| Crystal | Space group | System | Method | Remark | Result | expt. |
|---|---|---|---|---|---|---|
| Ga$_{35}$AlN$_{36}$ | P3m1 | - | r2SCANh | - | E$_{form}$ -0.70 eV atom⁻¹ | - |
| Li$_{4}$WO$_{5}$ | I4 | - | the study of doping limits (r2SCAN, against HSE06's band edges) | - | n-type pinning energy below the CBM -0.04 eV | - |
| NiPd$_{3}$S$_{4}$(121) surface | P4$_{2}$/m | NM calculation | r²SCAN | - | ionization energy 5.66 eV | - |
| FeCo$_{3}$Ni$_{3}$ | R3 | - | r²SCAN | - | bulk modulus K 215 GPa | - |
| Hf$_{2}$TiN$_{3}$ | I4/mmm | - | OFR2 | - | volume 10.9 Å3/atom | - |
| orthorhombic Sr$_{2}$Si | Pnma | - | r2SCAN+rVV10 | - | volume 32.9 Å3/atom | volume = 33.35 Å³/atom (diffraction) |
| CrTi$_{4}$S$_{8}$ | C2/m | - | r²SCAN | - | shear elastic modulus 48 GPa; E-modulus 115 GPa | - |
| MgZnSn2As4 | I-4 | Ag on Zn's site | the study of a defect (r2SCAN+rVV10, along one configuration coordinate) | - | defect luminescence FWHM at room temperature 0.14 eV | - |
| delafossite AgInO$_{2}$ | R-3m | - | G0W0 with the Wannier-Mott model (from r2SCAN) | with the binding by the Wannier-Mott model | energy of the lowest-lying direct excitonic state at the G₀W₀+BSE level 2.59 eV | - |
| LaMgRu | C2/m | - | r²SCAN | - | E$_{form}$ -0.20 eV atom⁻¹ | - |
| Sr5Al10Si14O48 | P1 | - | r²SCAN | - | density 2.96 g/cc; signed distance to the hull of all other phases (positive above) 35 meV per atom; cohesive energy E$_{c}$ 6.40 eV atom⁻¹ | - |
| Sr$_{7}$AgRu$_{8}$F$_{48}$ | P-1 | - | r²SCAN | - | shear elastic modulus 21 GPa; E-modulus 55 GPa | - |
| Bi$_{4}$As$_{2}$S$_{3}$ | P-3m1 | interstitial Zn atom (Zn$_{\mathrm{i}}$) | a hydrogen-like model (on r2SCAN+rVV10's band mass) | a hydrogen-like estimate | donor ionization energy 0.00 eV; deepest defect level measured from the nearest band edge 0.00 eV | - |
| CuIn$_{3}$Sb$_{2}$Te$_{2}$(001) surface | P-4m2 | - | HSE06, as a correction to r2SCAN+rVV10 | - | HSE06-calculated ionization energy (IE) 5.12 eV; hybrid-functional (HSE06) electron affinity at the most stable facet 4.58 eV | - |
| Mn$_{3}$CoSi$_{4}$ | R3 | interstitial B atom (B$_{\mathrm{i}}$) | r²SCAN | - | B–host binding energy for a single guest atom -1.44 eV; effective volume of one added boron atom 2.8 Å3; change in the cell's net magnetic moment due to a single boron interstitial -4.01 μB | - |
| La$_{3}$PdCu$_{3}$(021) surface | Cmcm | - | r²SCAN | - | E$_{vac}$ − E$_{F}$ 2.68 eV | - |
| La6P5 | C2/m | (131) surface | r²SCAN | on (131), next to La | NH$_{3}$ dissociated-state energy with the fragments next to each other (r2SCAN meta-GGA) -1.38 eV | - |
| ordered Mg$_{0.125}$Cd$_{0.875}$O | Cm | - | HSEsol | - | volume 15.2 Å3/atom | - |
| Ga$_{2}$GeTe | I-42d | - | HSE06 | - | computed minimum direct band gap 1.13 eV | - |
| perovskite SmCrO$_{3}$(121) surface | - | - | r2SCAN+U | with the H2O split | H$_{2}$O adsorption energy at a metal or metalloid cation site -2.27 eV; cation-site adsorption energy of H$_{2}$O relative to that of NH$_{3}$ -0.83 eV | - |
| Rb$_{2}$SiTe$_{5}$ | I4/mcm | - | the study of doping limits (r2SCAN+rVV10, against HSE06's band edges) | - | n-type pinning energy below the CBM 0.68 eV | - |
| CuSn2Sb3 | Cc | (11-1) surface | r²SCAN | - | surface formation energy 0.50 J m-2 | - |
| HfBeB$_{4}$ | Cmmm | - | r2SCAN+rVV10 | - | density 7.56 g/cc; signed distance to the hull of all other phases (positive above) 109 meV per atom; cohesive energy E$_{c}$ 6.45 eV atom⁻¹; density of states at the Fermi level 0.13 per eV per atom | - |
| Sr$_{2}$CeO$_{4}$(110) surface | Pbam | - | r²SCAN | - | surface formation energy 1.05 J m-2 | - |